Computed values

## Co3Pd4 in R-3m
PBEsol results
B0: 214 GPa

## zircon-type O4SiZr
r2SCAN+rVV10 results
B0: 232 GPa
experiment: bulk modulus = 229.3 GPa (single crystal, 295 K, Voigt-Reuss-Hill average of measured adiabatic elastic constants)

## tetradymite-type Sb2SeTe2
r2SCAN+rVV10 results
B0: 31 GPa
experiment: bulk modulus = 44 GPa (powder, high-pressure X-ray diffraction)

## As2CaCu4 in R-3m
r²SCAN results
B0: 90 GPa